* monoclinic Ti₇HfSi₈ (Pm, No. 6), [100] axis strained uniaxially by -0.8%: r2SCAN DOS near EF (about ±0.4 eV) 0.353 states/eV per atom, strain energy Es 0.841 meV atom⁻¹, uniaxial stress σ (positive in tension) -2.251 GPa
* trigonal MnCrPSb (P3m1, No. 156), in the unit cell of CrMnPAs: PBE DOS near EF (about ±0.2 eV) 0.716 states/eV per atom, ⟨vF⟩ 3.182 10⁵ m/s, spin polarization near the Fermi level -3.98 %, maximum site-projected spin moment 2.193 Bohr magnetons
* 4H-ZnSe (P6₃mc, No. 186): LAK (remark: doubtful: it includes the strain energy of another functional's geometry) E_form -0.9 eV atom⁻¹ [lab value: ZnSe (F-43m): formation enthalpy -163 kJ/mol (298 K)]
* cubic NbCrPbCaO₆ (F4̄3m, No. 216): PBE0 maximum site-projected spin moment 2.797 Bohr magnetons
* HfTaCN (R3m): PBEsol+SOC DOS near EF (about ±0.2 eV) 0.286 states/eV per atom, ⟨vF⟩ 7.857 10⁵ m/s
* tetragonal NbZrSr₂O₆ (P4/mmm, No. 123): SevenNet-0 (machine-learned potential) cell volume per atom 14 Å³ per atom
* hexagonal InN, -2.25% equibiaxial strain in (101̄0): PET-MAD-S 1.6+D3(BJ) (machine-learned potential) strain energy Es 10.37 meV atom⁻¹, mean in-plane normal stress in the tension-positive convention -4.907 GPa
* monoclinic Hg₂Cd₂Se₃Te (Pm, No. 6): Stillinger-Weber (force field) cell volume per atom 29 Å³ per atom
* cubic Ag (Fm3̄m, No. 225): PBEsol volumetric mass density 10.76 g/cm3, average nearest-neighbor distance 2.866 Å, unit-cell parameter a 4.053 Å, mean distance between the silver site and the 12 closest atoms 2.866 Å [lab value: density 10.5 g/cm³ (pure), a = 4.09 Å (fcc, 300 K, derived from recommended density)]
* thortveitite-type In2Ge2O7 (C2/m), +1.2% uniaxial strain along [001]: PBEsol electron band mass 0.23 m0
* Mg4H2O5 (P-3m1), +1.5% uniaxial strain along [1-100]: GW (G₀W₀@PBE) theoretical energy band gap 6.8 eV
* 2H-WSe₂ (P6₃/mmc, No. 194), -2.4% equibiaxial strain in (0001): r2SCAN+D3(BJ)-ATM cell volume per atom 20 Å³ per atom [lab value: unstrained WSe2 (P63/mmc): volume 20.26 Å³/atom (diffraction)]
* monoclinic CrMoGe₂S₂ (P2/m, No. 10), -3% equibiaxial strain in (001): PBEsol DOS near EF (about ±0.4 eV) 0.603 states/eV per atom, maximum site-projected spin moment 1.288 Bohr magnetons, strain energy Es 12.80 meV atom⁻¹, mean in-plane normal stress in the tension-positive convention -4.096 GPa
* TaVS2Se2 (P3m1): PBE+D3(BJ) total magnetic moment per atom 0.1 μ_B/atom
* tetragonal Sc₄YN₅ (I4/m, No. 87), +1% equibiaxial strain in (110): PW91 theoretical energy band gap 0.0 eV
* trigonal Pt₂Pd₃Ge₂Sn₃ (P3m1, No. 156): r2SCAN volumetric mass density 9.986 g/cm3, average nearest-neighbor distance 2.608 Å, unit-cell parameter a 4.091 Å, unit-cell parameter c 13.89 Å, mean radius of the first coordination shell around the tin site 2.775 Å